According to DFT-LDA, an atomically thin sheet of ZrSSe (space group R3m) (3 layers thick) has a calculated Eg^dir of 0.836 eV.
At the HSEsol level, galena (lead monosulfide) shows a calculated Eg^dir of 0.646 eV. Experimentally, it has a smallest direct gap of 0.41 eV (rocksalt, 300 K).
According to PBE+D3, ordered BiSbS₀.₅Te₂.₅ (space group Pm) has a calculated Eg^dir of 0.371 eV.
According to PBE+D3(BJ), GaTe (gallium monotelluride) (space group R3m) (remark: doubtful: the gap is so narrow that the bands may be crossed or inverted) has a calculated Eg^dir of 0.459 eV. In experiments on GaTe (P63/mmc), the smallest direct gap is 1.45 eV (film, optical transmission).
At the hybrid DFT (HSE06) level, an atomically thin sheet of MgCl₂ (anhydrous magnesium chloride) (space group Pmma) (3 layers thick) shows a calculated Eg^dir of 5.882 eV. Experimentally, bulk MgCl2 (R-3m) has a band gap of 9.2 eV.
According to r²SCAN+D3(BJ), Bi3SbSeTe5 (space group Cm) has a calculated Eg^dir of 0.374 eV.
At the DFT (PBEsol) level, the (001) facet of PdTe₂ (palladium ditelluride) (space group Pa-3) (6.6 Å thick film) shows a calculated Eg^dir of 0.411 eV.
At the DFT (PBEsol) level, a GaCaLiAs₂(11-20) slab (space group P3m1) (6.2 Å thick film) shows a calculated Eg^dir of 0.733 eV.
At the vdW-DF-cx level, a sheet of WSTe (space group P63mc) (2 layers) shows a calculated Eg^dir of 0.588 eV.
According to HSE06@PBE, an AlIn₂P₂As(11-20) slab (space group P3m1) (6.2 Å thick film) has a calculated Eg^dir of 1.398 eV.
At the r²SCAN+rVV10 level, an AlGa₂N₃(11-20) slab (space group P3m1) (9.5 Å thick film) shows a calculated Eg^dir of 2.146 eV. Experimentally, AlGa2N3 (alloy, P63mc) has a band gap of 4.09 eV (film, photoluminescence peak).
According to HSE06@PBE, ordered Mg₀.₅Zn₀.₅O (space group P3m1) has a calculated Eg^dir of 3.468 eV. As measured, Mg0.5Zn0.5O (alloy, P63mc) has a band gap of 4.5 eV (film).
At the DFT (r2SCAN) level, SnSi₅ (space group P3m1) shows a calculated Eg^dir of 0.694 eV.
At the HSE06@PBE level, AlInO₃ (space group P6₃/mmc) shows a calculated Eg^dir of 4.381 eV.
At the vdW-DF level, the (11-20) surface of CdZn2S2Se (space group P3m1) (3.9 Å film) shows a calculated Eg^dir of 2.753 eV.
According to DFT (PBE), an atomically thin sheet of HfSSe (space group P3m1) (2 layers thick) has a calculated Eg^dir of 1.614 eV.
According to HSE06@PBE, a GaIn₂P₃(100) slab (space group I-4m2) (6.1 Å thick film) has a calculated Eg^dir of 1.538 eV.
According to GLLB-SC, an ordered Ga₀.₅Al₀.₅As(110) slab (space group Pmn2₁) (7.2 Å thick film) has a calculated Eg^dir of 1.522 eV.
According to DFT (PBE), MgCdSe2 (space group P63mc) has a calculated Eg^dir of 1.259 eV.
At the PBE0@PBE level, a β-gallium sesquioxide(100) slab (space group C2/m) (6.0 Å thick film) shows a calculated Eg^dir of 4.738 eV. Measurements on bulk Ga2O3 (β, C2/m) find a smallest direct gap of 4.9 eV (ARPES).
According to HSEsol, β-tin difluoride (space group P2₁2₁2₁) has a calculated Eg^dir of 4.817 eV.
At the GLLB-SC level, the (11-20) surface of Zn2SeTe (space group P3m1) (4.1 Å film) shows a calculated Eg^dir of 4.611 eV. Experiment gives bulk ZnSe0.5Te0.5 (alloy, F-43m) a band gap of 2.3 eV.
At the MS2 level, the (110) surface of Pb2SSe (space group P4/mmm) (12.0 Å film) shows a calculated Eg^dir of 1.338 eV. When bulk PbS0.5Se0.5 (alloy, Fm-3m) is measured, the band gap is 0.33 eV (300 K).
At the PBE0@PBE level, HgNa₂O₂ (space group I4/mmm) shows a calculated Eg^dir of 4.061 eV.